Simulation summary

compound & symmetry & system & functional & remark & result & measured \\
\hline
LuRhF8 & Cccm & - & DFT-r2SCAN & - & formation energy -2.65 eV atom⁻¹ & - \\
Ag2AcBS4 & I-42m & - & DFT-r2SCAN & - & V/N 20.2 Å3/atom & - \\
greigite (Fe3S4) & Fd-3m & - & DFT-r2SCAN & - & largest site-resolved magnetic moment 3.44 Bohr magnetons; magnetisation μ_0M 0.38 T; unsigned degree of spin polarisation at E_F 95 %; E(lowest non-FM order) − E(FM) -328 meV per magnetic atom & ordered moment 3.25 μB (for Fe, 10 K, neutron powder diffraction), saturation moment per atom 0.4843 μB (powder, 10 K, magnetometry) \\
La2NiFeO6 & P21/c & - & r²SCAN+U & - & calculated density 6.85 g/cm³; energy relative to competing phases 9 meV/atom; density of states at the Fermi energy 0.12 per eV per atom & - \\
CsNiO2 & C2/c & - & r²SCAN+U & - & E(lowest non-altermagnetic order) − E(lowest altermagnetic order) -2.4 meV per magnetic atom; avg. altermagnetic splitting ΔE_avg 0.000 eV; maximum altermagnetic spin splitting 0.00 eV; transport spin polarization for the optimal current direction 0.0 % & - \\
RbZnScF6 & Imma & spin polarisation off & DFT-r2SCAN & - & formation energy -3.44 eV atom⁻¹ & - \\
Sn3PS4Cl3 & R3 & - & HSE06+D3 & - & magnetic moment per atom 0.00 μB/atom & - \\
SrCa3Cu2 & Amm2 & - & DFT-r2SCAN & - & V/N 31.9 Å3/atom & - \\
CsGa19Ge17Te18 & R3m & - & r²SCAN+rVV10 & - & V/N 32.7 Å3/atom & - \\
TmPd3In2 & P-3m1 & - & DFT-PBE & - & modulus of rigidity 29 GPa; modulus of elasticity in tension 80 GPa & - \\
Rb2AuBi & Cmcm & - & DFT-PBE & - & formation energy -0.42 eV atom⁻¹ & - \\
Zr2TiCu3 & P6_3/mmc & - & DFT-r2SCAN & - & calculated density 7.29 g/cm³; density of states at the Fermi energy 0.87 per eV per atom & - \\
La2CuRuO6 & P2_1/c & - & DFT-r2SCAN & - & largest site-resolved magnetic moment 1.12 Bohr magnetons; magnetisation μ_0M 0.00 T; unsigned degree of spin polarisation at E_F 0.0 %; E(lowest non-FM order) − E(FM) -52 meV per magnetic atom & - \\
EuTe & P6_3/mmc & - & r²SCAN+D3 & - & formation energy -1.91 eV atom⁻¹ & EuTe (Fm-3m): formation enthalpy -389.9 kJ/mol \\
FeInO3 & R3m & - & r²SCAN+U & - & formation energy -1.80 eV atom⁻¹ & - \\
Cs2AgFeCl6 & Fm-3m & - & r²SCAN+U+rVV10 & - & magnetisation μ_0M 0.00 T & - \\
Cs2CoO2 & C2/c & - & DFT-r2SCAN & - & calculated density 4.89 g/cm³; energy relative to competing phases 86 meV/atom; cohesive energy E_c 3.60 eV atom⁻¹ & - \\
LaIrO3 & Cmcm & - & DFT-r2SCAN & - & modulus of rigidity 74 GPa; modulus of elasticity in tension 197 GPa & - \\
Na3PbCl6 & P2_1/c & - & r²SCAN+rVV10 & the magnetic order is undecided & magnetic moment per atom 0.10 μB/atom & - \\
RaSrTh2O6 & P2_1/m & - & DFT-r2SCAN & - & formation energy -3.58 eV atom⁻¹ & - \\
KLuAgTe4 & P4/nmm & - & r²SCAN+rVV10 & - & magnetic moment per atom 0.00 μB/atom & - \\
K2GdF5 & Cmcm & - & r²SCAN+rVV10 & - & formation energy -3.69 eV atom⁻¹ & - \\
RbAuUSe3 & Cmcm & - & r²SCAN+rVV10 & - & calculated density 7.48 g/cm³; energy relative to competing phases -32 meV/atom; cohesive energy E_c 4.36 eV atom⁻¹ & - \\
KSnAs & P63mc & - & DFT-r2SCAN & - & calculated E_g (direct) 0.70 eV & - \\
Cd3ZnSe4 & I-42m & - & r²SCAN+rVV10 & - & energy to release solid Se 1.44 eV per Se atom; mass of selenium liberated in step 1 relative to initial sample mass 33.0 % & - \\
MnFe4SiB2 & I4/mcm & - & DFT-r2SCAN & - & calculated density 6.90 g/cm³; energy relative to competing phases 31 meV/atom; cohesive energy E_c 5.15 eV atom⁻¹; density of states at the Fermi energy 0.49 per eV per atom & - \\
ThSeS & P4/nmm & - & r²SCAN+rVV10 & - & calculated density 7.85 g/cm³; cohesive energy E_c 6.21 eV atom⁻¹ & - \\
Ba2Sn & P6_3/mmc & - & DFT-r2SCAN & - & formation energy -0.72 eV atom⁻¹ & - \\
Na3NbO4 & Pmn2_1 & - & DFT-r2SCAN & - & modulus of rigidity 16.3 GPa; modulus of elasticity in tension 44 GPa & - \\
NaOsO3 & Fd-3m & - & DFT-r2SCAN & - & magnetic moment per atom 0.00 μB/atom & - \\
CsKCa2F6 & Fm-3m & spin polarisation off & DFT-r2SCAN & - & calculated density 3.40 g/cm³; cohesive energy E_c 4.81 eV atom⁻¹ & - \\
Zr3NiPd2Al3 & P-62m & - & DFT-r2SCAN & - & incompressibility 147 GPa & - \\